DFT results

Compound; Symmetry; Case; Method; Remark; Result; measured
Au₃NbTe₄; P4̄3m, #215; biaxial ε_∥ = -3%, (110) plane; PBEsol; -; V/N 28.6 Å³ per atom; -
RbKHgTe; F-43m; -; PBEsol; -; compression modulus 17 GPa; -
ZnTiO₃; Cmc2₁, #36; -; SOGGA; -; formation enthalpy -2.37 eV per atom; ZnTiO3 (R-3): formation enthalpy -309.1 kcal/mol (298 K)
TiGaSi; Cmcm; -2.4% biaxial strain in the (001) plane; HISS; -; computed band gap 0.00 eV; -
SrPd2Sb; R-3m; -; PET-OMAD-S (machine-learned potential); -; formation enthalpy -0.77 eV per atom; -
CsIBr₂; R3̄m, #166; -; HSEsol; -; compression modulus 11 GPa; -
Ta₂CrCo; I4/mmm, #139; -; r2SCAN; -; V/N 14.5 Å³ per atom; -
Mo₂N; P6₃/mmc, #194; -; HSE06; -; V/N 11.8 Å³ per atom; Mo2N (I41/amd): volume 11.76 Å³/atom (diffraction)
ZrTe; P6₃mc, #186; -; r2SCAN; doubtful: the gap is so narrow that the bands may be crossed or inverted; computed smallest valence-to-conduction band gap at the same k-point 0.182 eV; -
Li2BaCaAs2; P-3m1; -; r2SCAN; -; softest optical mode frequency at q = 0 (negative if unstable) 74.34 cm^-1; -
Ta₂NiAl₃; P6₃/mmc, #194; at 10 GPa; PET-OMat-S (machine-learned potential); -; V/N 14.0 Å³ per atom; -
ZnZrO₃; R3̄, #148; -; HSE06+BSE; -; "lowest direct exciton binding energy 0.594 eV; optical gap (lowest bright exciton) 5.143 eV; refractive index n at 589 nm with electron-hole interaction 2.137"; -
Sr₂FeTaO₆; Fm3̄m, #225; -; SCAN; not the ground state; largest local magnetic moment (spin contribution) 4.156 μ_B; -
Sc₂SnTe₄; Cmmm, #65; -; r2SCAN; -; softest optical mode frequency at q = 0 (negative if unstable) 54.85 cm^-1; -
Li₂YLuS₄; I4̄m2, #119; -; PET-MAD-S 1.6+D3(BJ) (machine-learned potential); -; "polycrystalline shear wave velocity 3.129 km s⁻¹; elastic Debye temperature θ_D 381.8 K"; -
CaSn₂Te₃; P3̄m1, #164; -; HSE06; without LO-TO splitting; highest-frequency Γ mode without LO–TO splitting 186 cm^-1; -